transition-state theory on rev-vdW-DF2//r2SCAN+rVV10 predicts that the reaction O-[C3H9Si]* + MoCl5 → O-MoCl4* + [C3H9Si]Cl at a full inhibitor layer of (dimethylamino)trimethylsilane (bound by SiMe3(NMe2) + H* → SiC3H9* + C2H7N; 2.5 per nm²), less one molecule per cell, on amorphous Si2N2O with 1.7 NH2, 3.4 OH and 3.4 NH per nm² (1.18 nm² cell, gas at 10 Pa) (remark: not checked against measurements; its edge-sharing tetrahedra may be unusually reactive; one patch of a glass that a learned potential made; the slab has a lower form; with estimated vibrations) has a log10 of the net rate per site in s⁻¹, ignoring competing reactions (250 °C) of -19.6, a log10 of the net rate per site in s⁻¹, ignoring competing reactions (400 °C) of -16.0 and a log10 of the net rate per site in s⁻¹, ignoring competing reactions (550 °C) of -13.7.

r2SCAN molecular dynamics gives the Si recoil in ordered Si<sub>0.5</sub>Ge<sub>0.5</sub> [F-43m, No. 216] (bonded to 4 Ge, 144-atom cell at 0 K, kicked about 3° off [110], 38° from pointing at a bonded neighbour, on a line that passes 0.2 Å from the Si atom 3.9 Å ahead) (remark: not checked against measurements; from the kinematics of one head-on collision with a free atom) a minimum H ion energy to give the threshold recoil (for any lasting damage) of 147 eV, a minimum He ion energy to give the threshold recoil (for any lasting damage) of 45.1 eV, a minimum B ion energy to give the threshold recoil (for any lasting damage) of 24.5 eV, a minimum F ion energy to give the threshold recoil (for any lasting damage) of 20.5 eV, a minimum Ar ion energy to give the threshold recoil (for any lasting damage) of 20.3 eV and a minimum As ion energy to give the threshold recoil (for any lasting damage) of 24.8 eV.

HSE06-D3(BJ)//r2SCAN+rVV10 predicts that the reaction [C2F3O2]* + Ru(tmm)(CO)3 → [C2F3O2]Ru(tmm)(CO)2* + CO (Ru(tmm)(CO)3 = tricarbonyl(trimethylenemethane)ruthenium) at a full inhibitor layer of CF3COOH (bound by CF3COOH + OH* → C2O2F3* + H2O; 3.4 per nm²), less one molecule per cell, on a-SiO<sub>2</sub> (4.1 OH/nm²) (1.45 nm² cell) (remark: not checked against measurements; one patch of a glass that a learned potential made; the slab has a lower form) has a reaction energy (from the separated reactants to the adsorbed products) of 1.11 eV and a reaction energy (from the separated reactants to the separated products) of 1.30 eV.

r2SCAN+rVV10 predicts that an inhibitor layer of aniline (bound by aniline → C6H6N* + ½ H2) on bare WC(0001), ending in W (0.88 nm² cell, 1.1 molecules per nm²) (remark: another form of the layer is likelier) has a fraction of the surface covered by the molecules' van der Waals spheres of 0.44, a diameter of the widest opening of 4.6 Å and a mean height of the molecules' top atoms above the surface of 2.9 Å.

PBEsol predicts that a Li dopant on a Ta site (LiTa) in WC-type NTa (remark: not checked against measurements) has a relaxation volume of -2.4 Å³, a local moment on the solute of 0.0 μB, a change in the total moment from the defect of 0.0 μB, a slope of the formation energy with tensile biaxial strain in the (001) plane of -29 meV/% and a slope of the formation energy with tensile strain under uniaxial stress along [100] of -10 meV/%.

ωB97M-V//ωB97X-D3(BJ) predicts that the gas-phase electron-impact dissociative ionization SiCl<sub>2</sub>(OH) + e⁻ → Cl⁺ + SiCl(OH) + 2e⁻ (remark: not checked against measurements) has a thermochemical threshold energy at 0 K of 15.55 eV.

harmonic transition-state theory on r2SCAN+rVV10//rev-vdW-DF2 predicts that the dissociation of adsorbed CH<sub>3</sub>CH<sub>2</sub>OH into adsorbed CH<sub>3</sub>CHOH and H on Ru(0001) with 1.3 preadsorbed ethylbenzene molecules per nm² (1.59 nm² cell, PhEt: ethylbenzene) (remark: the same calculation in rev-vdW-DF2 missed its lab check on clean surfaces' barriers; any barrier to entering the layer is left out) has a log10 of the reaction probability per collision from the gas (300 °C, if the layer doesn't block it) of -2.4.

PW6B95-D3(BJ)//ωB97X-D3(BJ) predicts that the ligand-exchange reaction MoOCl<sub>4</sub> + SiH<sub>3</sub>N(CH<sub>3</sub>)<sub>2</sub> → MoO(N(CH<sub>3</sub>)<sub>2</sub>)Cl<sub>3</sub> + SiH<sub>3</sub>Cl in the gas phase (remark: not checked against measurements) has an activation enthalpy at 298 K (from separated reactants, singlet path) of 7.0 kJ/mol.

LC-ωPBE-D3(BJ)/SMD//B3LYP-D4 gives the aqueous YCl<sub>2</sub>(H<sub>2</sub>O)-OY(OH)<sub>2</sub>(H<sub>2</sub>O) + HF + H<sub>3</sub>O⁺ reaction (Y–O cleavage, Y<sub>2</sub>O<sub>3</sub> cluster model) (3 further explicit waters, etchant at 1 mol/L, its parts already together, a path on which the metal first binds the new group) (remark: this method missed its lab check; includes the metal's uptake of water; the metal may hold too few waters; forms with a further bridge, which can be much lower, were left out) a Gibbs energy of the reactant complex relative to the separated reactants (25 °C) of -188.8 kJ/mol, a Gibbs energy of the first transition state relative to the separated reactants (Y-F forms, 25 °C) of -169.3 kJ/mol, a Gibbs energy of the intermediate relative to the separated reactants (with the bond whole and a new group other than water on the metal, 25 °C) of -219.2 kJ/mol, a Gibbs energy of the second transition state relative to the separated reactants (Y-O breaks, 25 °C) of -162.2 kJ/mol and a Gibbs energy of the product complex relative to the separated reactants (25 °C) of -174.4 kJ/mol.

B3LYP-D4/C-PCM with no outer waters gives the aqueous [Ga(C<sub>4</sub>H<sub>5</sub>NO<sub>2</sub>)(OH)(H<sub>2</sub>O)<sub>4</sub>]²⁺ ion (octahedral, singlet, ligand bound by 1 carbonyl O, protonated at amide N; ligand, in any protonation state: succinimidate) a bond length from Ga to the ligand's carbonyl O of 2.023 Å, a bond length from Ga to hydroxide of 1.862 Å, a shortest bond length from Ga to water of 2.031 Å and a longest bond length from Ga to water of 2.052 Å.

PBEsol on rescaled r2SCAN geometries gives Al<sub>3</sub>Sc [Pm-3m, No. 221] a formation energy of -0.5 eV per atom. When it is measured, the formation enthalpy is -174 kJ/mol (L12 ordered cubic, 300 K).

LDA gives tetragonal (P42/nmc) ZrO2 with In on 6.25% of the cation sites and compensating vacancies on 1.56% of the O sites (clamped to the polar phase's (001) plane at 0% biaxial strain, in its own lowest orientation, one quasi-random Zr30In2O63 cell) (remark: the same calculation in r2SCAN+rVV10 missed its lab check) a mean static permittivity (at fixed strain) of 44.7, a static permittivity normal to the film (at fixed strain, with its fourfold axis in the film's plane) of 57.7, a lowest principal static permittivity (at fixed strain) of 20.4, a middle principal static permittivity (at fixed strain) of 54.3 and a highest principal static permittivity (at fixed strain) of 59.4.

LAK with a full core hole on r2SCAN geometries gives an O atom (neighbours Zn at 2.00 Å (which has 3 O), In at 2.09 Å (5 O), Zn at 2.17 Å (5 O), Zn at 2.19 Å (4 O); 2.9 Å from the defect) at an O vacancy (charge 0; the missing O was bonded to 2 In and 2 Zn; nearest metals In at 1.6 Å, Zn at 1.8 Å, Zn at 2.1 Å, In at 2.3 Å and Ga at 3.7 Å) in In-Ga-Zn oxide (amorphous, 5:1:6 metal atomic ratio) (1 eV broadening, energy scale calibrated to ZnO's measured peak) (remark: such values missed their lab check; a learned potential made the glass) a peak energy of the O K-edge absorption (5th of 5 peaks) of 546.3 eV.

r2SCAN+rVV10 gives the reaction [C4H10O3P]H* + Hf(NMe2)4 → [C4H10O3P]Hf(NMe2)3* + HNMe2 (Hf(NMe2)4 = tetrakis(dimethylamido)hafnium) at a full inhibitor layer of butylphosphonic acid (bound by BuPO3H2 → PC4H10O3* + ½ H2; 5.4 per nm²), less one molecule per cell, on bare (110) face of tungsten (1.48 nm² cell) (remark: not checked against measurements; a chelated product may be lower; a product has no bond to the surface, and might desorb; other bonds change too; the reference layer relaxed to a lower form) a reaction energy (from the separated reactants to the separated products) of -1.33 eV.

r2SCAN+rVV10 gives a shorted capacitor of wurtzite Zn0.67Mg0.33O (0001) between Pt(111) electrodes (8 cation planes thick, ordered alloy with zigzag chains of the rarer cation, fcc Pt strained to fit the film, abrupt single-domain model) (remark: not checked against measurements) an out-of-plane polarization in the film's middle as a share of the bulk's of 102 %.

r2SCAN gives Hf<sub>0.5</sub>Zr<sub>0.5</sub>O<sub>2</sub> in the polar orthorhombic Pca2_1 structure with Al replacing 6.25% and Si replacing 3.12% of the cations, charge-balanced by vacancies on 1.56% of the O sites (stress-free, one quasi-random Zr15Hf14Al2SiO63 cell, single domain, axis 1 the long one and 3 along the polarization as counted from fluorite) (remark: not checked against measurements; the polar phase is strongly distorted) a piezoelectric constant d33,f of a clamped film (along c) of -4.00 pm/V.

r2SCAN predicts that off-center Cl on Mo's site in Mo3Al [Pm-3n] (remark: not checked against measurements) has a formation energy relative to that of Cl's most stable site (extreme Mo-rich limit, where a native defect costs no energy) of 1.34 eV, a formation energy relative to that of Cl's most stable site (extreme Al-rich limit, where a native defect costs no energy) of 0.00 eV and a formation energy relative to that of Cl's most stable site (chemical potentials midway between their two extremes) of 0.00 eV.

PBEsol gives the band of the symmetric B-H stretch of BH2 bonded to two Ge (one mode per cell) at the reacting site after the step BH3(g) → BH2* + H* (at the two atoms of one dimer (bare Ge and bare Ge)) on clean Si(001)-(2×1) surface (2.4 nm² cell) (remark: the product may have lower forms) a mean length of the stretching bonds of 1.210 Å.

harmonic transition-state theory on RPBE//rev-vdW-DF2 predicts that the reaction CH2C(CH)N* → CH2C(C)N* + H* on Si-terminated hexagonal MoSi2(10-11) (remark: the surface itself rearranges; the barrier may be far too high, as the path may not begin at the reactant's lowest pose) has a log10 of the forward rate constant in s⁻¹ (200 °C) of 3.8, a log10 of the forward rate constant in s⁻¹ (300 °C) of 5.4, a log10 of the forward rate constant in s⁻¹ (400 °C) of 6.6 and a log10 of the backward rate constant in s⁻¹ (300 °C, per site at unit coverages) of 7.7.

r2SCAN+rVV10 predicts that C in place of N at the 180° domain wall on (21-30) in wurtzite AlN (an IDB* with a kink every 2½ cells, whose step moves those kinks, charge -1, one defect per 82 Å² of wall) (remark: not checked against measurements; uncorrected for its images' field, which can attract the wall) has a binding energy to the wall (positive if they attract) of 0.014 eV and a size of its energy difference between the two domains of 0.000 eV.

B2GP-PLYP-D3(BJ)//ωB97X-D3(BJ) gives the gas-phase ion-pair formation e⁻ + AlCl2(OEt) → AlCl2⁻ + OEt⁺ (rearranged) + e⁻ (remark: not checked against measurements) a thermochemical threshold energy at 0 K of 8.89 eV.

ωB97X-D3(BJ) predicts that the reaction of MoF<sub>6</sub> with Si<sub>2</sub>H<sub>6</sub> to form Mo(SiH<sub>3</sub>)F<sub>5</sub> and SiH<sub>3</sub>F in the gas phase has a reaction entropy at 298 K and 1 bar of 22.0 J/(mol K) and a zero-point contribution to the reaction enthalpy of 3.6 kJ/mol.

RPBE + harmonic transition-state theory on rescaled r2SCAN geometries and vibrations predicts that an extra C atom in amorphous WSi2 (mean over cells, no tunneling) (remark: not checked against measurements; a cell of the glass isn't fully settled; for H in metallic glasses such barriers are mostly above the measured ones; a learned potential made the glass; may be off by several orders of magnitude) has a log10 of the diffusivity in m²/s (25 °C) of -39.5, a log10 of the diffusivity in m²/s (100 °C) of -32.8 and a log10 of the diffusivity in m²/s (400 °C) of -21.1.

transition-state theory with Eckart tunneling on ωB97M-V//ωB97X-D3(BJ) gives the gas-phase reaction SiCl3(CH2CH2CH3) + Si(OH)3(Si(OH)3) → Si(OH)3(SiCl2(CH2CH2CH3)) + SiCl(OH)3 (second reactant: a molecular model of an oxygen vacancy, which is an Si-Si bond; surface modeled: silica) (remark: not checked against measurements; another of the model's groups binds in the highest saddle, which may lie too low) a log10 of the rate constant in cm³ molecule⁻¹ s⁻¹ (100 °C, high-pressure limit) of -47.4, a log10 of the rate constant in cm³ molecule⁻¹ s⁻¹ (200 °C, high-pressure limit) of -41.1, a log10 of the rate constant in cm³ molecule⁻¹ s⁻¹ (300 °C, high-pressure limit) of -37.0 and a log10 of the rate constant in cm³ molecule⁻¹ s⁻¹ (400 °C, high-pressure limit) of -34.1.

optB88-vdW//r2SCAN+rVV10 predicts that the reaction EtOH → OEt* + H* (by O-H scission; EtOH = ethanol) on bare (110) face of molybdenum (1.12 nm² cell) (remark: r2SCAN+rVV10 missed its lab check on barriers) has an activation barrier (from the adsorbed state) of 0.26 eV and a transition-state energy (relative to the separated reactants) of -0.69 eV.

transition-state theory on r2SCAN+rVV10 gives the reaction O-H* + HfCpCl3 → O-HfCl3* + CpH (HfCpCl3 = trichloro(cyclopentadienyl)hafnium) on a-TiO<sub>2</sub> (4.1 OH/nm²) (1.46 nm² cell, gas at 10 Pa) (remark: this method missed its lab check on sticking probabilities; one patch of a glass that a learned potential made; with estimated vibrations) a log10 of the net rate per site in s⁻¹, ignoring competing reactions (150 °C) of -0.7, a log10 of the net rate per site in s⁻¹, ignoring competing reactions (250 °C) of 1.8, a log10 of the net rate per site in s⁻¹, ignoring competing reactions (350 °C) of 2.1 and a log10 of the net rate per site in s⁻¹, ignoring competing reactions (450 °C) of 1.5.

HSE06 gives Ta on Al's site in wurtzite AlN [P63mc] (charge +2) an on-site force constant of Ta (softest direction) of 36.3 eV/Å², an on-site force constant of Ta (intermediate direction) of 45.4 eV/Å² and an on-site force constant of Ta (stiffest direction) of 45.4 eV/Å².

r2SCAN predicts that an O atom (bonded to 1 In and 2 Zn; 3.13 Å from the defect) at interstitial H (charge +1; as a hydroxyl; nearest metals In at 2.5 Å, Zn at 2.7 Å, In at 2.8 Å, Ga at 2.9 Å and In at 3.1 Å) in In-Ga-Zn oxide (amorphous, 2:1:2 metal atomic ratio) (remark: such values missed their lab check; a learned potential made the glass) has a quadrupole coupling C_Q of ¹⁷O of 4.18 MHz and a field-gradient asymmetry η of 0.48.

r2SCAN + one-dimensional multiphonon theory with HSE06 coupling predicts that a vacant In site (VIn) in zinc-blende InP (net spin 1 μB at charge -2 and 0 μB at charge -3) (remark: such values missed their lab check badly, and real capture can be far faster) has a direct multiphonon capture cross-section at 300 K (electron capture at charge -2) of 9.2e-18 cm².

PBEsol on HSE06 geometries gives F on N's site next to a vacancy of Ga in wurtzite GaN [P63mc] (charge +1, spin 1, about Cs symmetry, nucleus: Ga with 4 N at 1.88 to 1.99 Å, 3.29 Å from the atom with the most spin, mean of 2 alike) (remark: the ground state is unsure; the isotropic part lacks core polarization) an isotropic ⁶⁹Ga hyperfine coupling a of -18.7 MHz and an axial ⁶⁹Ga hyperfine coupling b (A∥ = a + 2b) of 0.67 MHz.

rev-vdW-DF2 predicts that the surface reaction Al(N(CH<sub>3</sub>)<sub>2</sub>)Br(ads) → Al(N(CH<sub>3</sub>)<sub>2</sub>)(ads) + Br(ads) on Al<sub>3</sub>Ti(110) with Al termination (remark: this method missed its lab check; the top lies below the separated reactants or products) has an activation barrier from the adsorbed reactant of 0.75 eV.

PBE0-D3(BJ)/SMD//B3LYP-D4 gives the SiF<sub>3</sub>-OGe(OH)<sub>3</sub> + HF + H<sub>3</sub>O⁺ reaction (aqueous, Si-O cleavage, SiGe oxide cluster model) (3 further explicit waters, etchant at 1 mol/L, its parts already together, associative path) (remark: this method missed its lab check) a Gibbs energy of the fourth transition state relative to the separated reactants (Si-O breaks, 25 °C) of 34.0 kJ/mol and a Gibbs energy of the product complex relative to the separated reactants (25 °C) of 20.9 kJ/mol.